Simulation summary

Formula  Symmetry  System  Theory  Remark  Net magnetic moment [μB/atom]  measured
cubic barium ruthenium trioxide  -  at 4 GPa  DFT-PBE  doubtful  0.24  BaRuO3 (3C cubic perovskite, Pm-3m) at ambient pressure: saturation moment per atom 0.16 μB
isoferroplatinum (FePt3)  -  -  DFT-PBE  not the ground state  1.08  FePt3 (disordered, Fm-3m): saturation moment per atom 1 μB (disordered by plastic deformation, 24.9 at.% Fe)
Cr2Ru2Al3B2  P4/mmm, tetragonal  -  DFT-PBE  -  0.00  -
ScMnO3  R-3c, rhombohedral  -  DFT-PBE  -  0.80  -